TlFeS2 (C2/m): theory against experiment

Volume. Calculations give 24.83 Å³/atom with DFT-PBE, 24.54 Å³/atom with DFT-r2SCAN and 23.4 Å³/atom with r2SCAN+rVV10. Measurements give 23.69 Å³/atom (diffraction).